Computed values

Hf5Sn3 (space group P63/mcm) was studied in DFT (PBE), where its cell parameter a equals 8.450 Å and its lattice parameter c equals 5.732 Å. When Hf5Sn3 (P63/mcm) is measured, a = 8.39 Å (Mn5Si3 type).
BaEr2ZnO5 (space group Pnma) was studied in RPBE, where its atomic volume equals 14 Å^3/atom. In the lab, it shows a volume of 13.70 Å³/atom (diffraction).
spinel zinc manganite was studied in rev-vdW-DF2, where its atomic volume equals 11 Å^3/atom. Experimentally, ZnMn2O4 (I41/amd) has a volume of 10.80 Å³/atom (diffraction).
Within vdW-DF2, beta-cadmium tellurite (space group Pnma) is found to have an atomic volume of 17 Å^3/atom. In experiments on it, the volume is 14.95 Å³/atom (293 K, diffraction).
orthorhombic YTe$_3$ (yttrium tritelluride) (space group Cmcm) was studied in PBE0, where its atomic volume equals 30 Å^3/atom.
Within r2SCAN meta-GGA, InAlP2 (space group I-42d) is found to have a cohesive energy of 3.75 eV atom⁻¹.
Within SCAN, HoRh (space group Pm-3m) (remark: 4f moments left out) is found to have a net magnetization of 0.0 Bohr magnetons per atom.
Within rev-vdW-DF2, CdCl2-type cobalt chloride (remark: in its own antiferromagnetic order) is found to have a net magnetization of 0.0 Bohr magnetons per atom.
NaCl (sodium chloride) was studied in BEEF-vdW, where its computed energy gap equals 5.2 eV. In the lab, it shows a band gap of 8.6 eV (298 K).
ZnO (zinc oxide) was studied in vdW-DF-cx, where its incompressibility equals 141 GPa. As measured, it has a bulk modulus of 141.4 GPa.
Within r2SCAN+rVV10, monoclinic copper germanium sulfide is found to have an incompressibility of 86 GPa.
zircon-type ScPO4 (space group I41/amd) was studied in BEEF-vdW, where its atomic volume equals 11 Å^3/atom. Experimentally, ScPO4 (I41/amd) has a volume of 10.43 Å³/atom (diffraction).